With PBE+D3(BJ), we obtain for CuIn₂ (space group I4/mmm) an electronic DOS in a window of about ±0.2 eV centered on the Fermi energy of 0.354 states/eV per atom and an average v_F of 12.40 10⁵ m/s.
With LDA, we obtain for B2 cobalt aluminide an electronic DOS in a window of about ±0.2 eV centered on the Fermi energy of 0.395 states/eV per atom and an average v_F of 3.386 10⁵ m/s.
With SevenNet-0 (machine-learned potential), we obtain for Li₃TaNb₂O₉ (space group Cmmm) a formation energy per atom of -2.45 eV per atom.
With PET-MAD-S 1.6 (machine-learned potential), we obtain for MgZn₅STe₅ (space group P3m1) (on the lattice of CdZn5STe5) a bulk modulus of 45 GPa.
With PBE, we obtain for Ba₂HgTeO₆ (space group Fm-3m) a computed band gap of 0.00 eV.
Calculations on litharge (lead monoxide) with LDA yield a computed smallest valence-to-conduction band gap at the same k-point of 2.138 eV. Experimentally, it has a smallest direct gap of 2.84 eV (300 K, optical absorption).
With PBEsol, we obtain for Al2PAs (space group R3m) (+1% biaxial strain in the (0001) plane) an ε(0) of 11.1.
Calculations on Ge₂SiN₄ (space group P2₁/m) (+1% uniaxial strain along [001]) with PET-MAD-S 1.6 (machine-learned potential) yield a volume of 11.7 Å³ per atom.
Calculations on ordered Mg₀.₅Zn₀.₅O (space group Cmmm) (-0.8% biaxial strain in the (001) plane) with r2SCAN yield an E_strain of 0.664 meV per atom and a mean in-plane normal stress in the tension-positive convention of -1.040 GPa.
With PBEsol, we obtain for GdNi₅ (space group P6/mmm) (+3% uniaxial strain along [11-20], other dimensions held) an electronic DOS in a window of about ±0.2 eV centered on the Fermi energy of 1.140 states/eV per atom, a DOS spin polarization near E_F of -15.69 %, a maximum atom-resolved spin moment of 6.871 μ_B, an E_strain of 8.863 meV per atom and a stress along the uniaxial loading direction (positive for tension) of 6.936 GPa.
Calculations on MgAl2S2Se2 (space group I41md) with PBEsol yield an electron effective mass m* of 0.37 mₑ.
Calculations on indium monosulfide (space group P-6m2) with PET-OMat-S+D3(BJ) (machine-learned potential) yield a second-order elastic constant C44 of 11.49 GPa.
Calculations on a two-dimensional structure of titanium dibromide (+1.2% uniaxial strain along a shortest lattice vector) with r2SCAN (remark: doubtful: the gap is so narrow that the bands may be inverted) yield a harmonic average of the effective mass of holes over crystal directions of 2.276 mₑ.
With PBEsol, we obtain for TiSiO4 (space group F-43m) a formation energy per atom of -2.87 eV per atom.
Calculations on In₈N₅P₃ (space group P3m1) (+3% biaxial strain in the (0001) plane) with r2SCAN yield a volume of 19.6 Å³ per atom.
With PBE, we obtain for TiPt₃Si₄ (space group Pm) (at 4.5 GPa) an a-axis lattice constant of 5.549 Å, a length of lattice vector b of 3.529 Å, a cell parameter along the c axis of 6.166 Å, a crystallographic density D_x of 10.25 g cm⁻³, a mean nearest-neighbour distance of 2.450 Å and a d_min(Pt–first shell) of 2.408 Å.
Calculations on PtPd₂ (space group I4/mmm) (-2% uniaxial strain along [100]) with EAM (force field) yield a volume of 14.6 Å³ per atom.
Calculations on ordered Sn₀.₅Si₀.₅O₂ (space group Cmmm) (+1% uniaxial strain along [001], other dimensions held) with GW (G0W0@PBE) yield a computed smallest valence-to-conduction band gap at the same k-point of 3.512 eV.
With HSE06, we obtain for Hf2ZrTiO8 (space group Cm) a computed band gap of 3.58 eV.
With PBEsol, we obtain for ordered W₀.₅Mo₀.₅O₂ (space group P2/c) a volume of 10.8 Å³ per atom.
With PBE, we obtain for Ta₅W₂C₇ (space group R-3m) (-1% uniaxial strain along [1-100]) a volume of 11.0 Å³ per atom.
Calculations on GePbCSn (space group Pmm2) with PBEsol yield a formation energy per atom of 0.80 eV per atom.
Calculations on W₆AlSiC₄ (space group P-6m2) with PET-OMat-S (machine-learned potential) yield a second-order elastic constant C44 of 150.1 GPa.
With HSE06@PBE, we obtain for SnAl₂HfO₆ (space group P4/mmm) a computed smallest valence-to-conduction band gap at the same k-point of 3.169 eV.
Calculations on GaBC (space group P-6m2) (on the lattice of AlBC) with r2SCAN yield a mean nearest-neighbour distance of 1.956 Å and a mean bond length between the Ga site and its 18 nearest neighbours of 2.725 Å.
With r2SCAN, we obtain for a two-dimensional structure of ordered W₀.₅Mo₀.₅Se₂ a computed smallest valence-to-conduction band gap at the same k-point of 1.569 eV.
With PET-OMat-S (machine-learned potential), we obtain for Co₃Ge₂ (space group P-6m2) a bulk modulus of 158 GPa.
With PBE, we obtain for NaLaMo2O8 (space group I-4) (at 4 GPa) a computed smallest valence-to-conduction band gap at the same k-point of 3.460 eV.
With PBEsol, we obtain for ordered In₀.₅Al₀.₅Sb (space group P-4m2) (+0.5% uniaxial strain along [100]) (remark: without LO-TO splitting) a highest phonon wavenumber at q = 0 (without LO–TO splitting) of 307 cm^-1.
Calculations on ordered Sn₀.₅Si₀.₅C (space group P-4m2) with MACE-MPA-0 (machine-learned potential) (remark: without LO-TO splitting) yield a highest phonon wavenumber at q = 0 (without LO–TO splitting) of 637 cm^-1.
With PBEsol, we obtain for BaTi₂HfO₆ (space group R32) an a-axis lattice constant of 5.582 Å, a cell parameter along the c axis of 13.30 Å, a crystallographic density D_x of 7.046 g cm⁻³, a mean nearest-neighbour distance of 2.023 Å, a d_min(Hf–first shell) of 2.023 Å and a largest Hf–ligand distance in the first coordination shell of 2.023 Å.
With PET-OMat-S+D3(BJ) (machine-learned potential), we obtain for Li₂P₃ (space group C2/m) (at 1.5 GPa) a volume of 17.4 Å³ per atom.